Benchmark for Ba3GeO (Pnma)

Lattice thermal conductivity at 300 K: calculated: Boltzmann equation in PET-MAD, on a structure that the potential relaxed and DFT didn't, by the Boltzmann equation in a learned potential 1.14 W/(m K) | expt.: 0.77 W/(m K) (thermal conductivity, polycrystal, 80.4% dense, 300 K, less the electrons' part, laser flash)